Benchmark for Na3AuO2 (P42/mnm)

Volume
- expt.: 17.97 Å³/atom (diffraction)
- calculated, the RPA on the volume (on PBEsol's orbitals): 17.98 Å³/atom
- calculated, r2SCAN+D3(BJ)-ATM: 17.45 Å³/atom
- calculated, PBEsol: 17.82 Å³/atom
- calculated, MACE-MPA-0 (machine-learned potential): 18.27 Å³/atom
- calculated, HSE06: 17.96 Å³/atom
- calculated, r2SCAN: 17.73 Å³/atom

Lattice constant c
- expt.: 4.578 Å (diffraction)
- calculated, HSE06: 4.574 Å

Lattice constant a
- expt.: 9.705 Å (diffraction)
- calculated, HSE06: 9.707 Å